Computed values

formula & space group & case & theory & remark & highest Γ-point phonon frequency [cm-1] & experiment \\
\hline
triclinic Cu2HgBrCl2I & P1, triclinic & -0.8% biaxial strain in the (001) plane & r2SCAN & without LO-TO splitting & 238 & - \\
tetragonal V3Mo5 & P4/mmm, tetragonal & -1% biaxial strain in the (001) plane & SevenNet-0 (machine-learned potential) & without LO-TO splitting & 222 & - \\
B3 BeSe & - & +3% biaxial strain in the (001) plane & PBEsol & without LO-TO splitting & 486 & BeSe (F-43m): highest zone-centre phonon 501 cm⁻¹ (film, Raman scattering) \\
zinc-blende AlN & - & - & LDA & without LO-TO splitting & 667 & AlN (F-43m): highest zone-centre phonon 646 cm⁻¹ (film, infrared spectroscopic ellipsometry) \\
tetragonal Ti3Pt3Ge2C & I-4m2, tetragonal & - & PBEsol & without LO-TO splitting & 333 & - \\
In4Sb3Bi & P-43m & +3% biaxial strain in the (001) plane & BEEF-vdW & without LO-TO splitting & 147 & - \\
monoclinic GaAl3P3Sb & Cm, monoclinic & at 2 GPa & GFN1-xTB (tight binding) & without LO-TO splitting & 425 & - \\
rhombohedral Zr3Mg2 & R-3m, rhombohedral & - & MACE-MPA-0 (machine-learned potential) & without LO-TO splitting & 264 & - \\
tetragonal YC2 & - & -2% uniaxial strain along [110] & PBEsol & without LO-TO splitting & 1643 & - \\
γ-CsPbI3 & - & -0.5% biaxial strain in the (001) plane & HSE06 & without LO-TO splitting & 115 & - \\
hexagonal Hf2S & P63/mmc, hexagonal & +2.4% uniaxial strain along [11-20] & HSE06 & without LO-TO splitting & 322 & - \\
monoclinic Cu3Ni2 & C2/m, monoclinic & on the lattice of Mo3Ni2 & SevenNet-l3i5 (machine-learned potential) & without LO-TO splitting & 227 & - \\
L12 TiPd3 & - & +0.75% biaxial strain in the (111) plane & SevenNet-l3i5 (machine-learned potential) & without LO-TO splitting & 213 & - \\
hexagonal Ni2B & P63/mmc, hexagonal & - & AM05 & without LO-TO splitting & 691 & - \\
trigonal KPS2 & P-3m1, trigonal & - & PBEsol & without LO-TO splitting & 364 & - \\
tetragonal Zr4NiCu & I422, tetragonal & - & HSE06 & without LO-TO splitting & 216 & - \\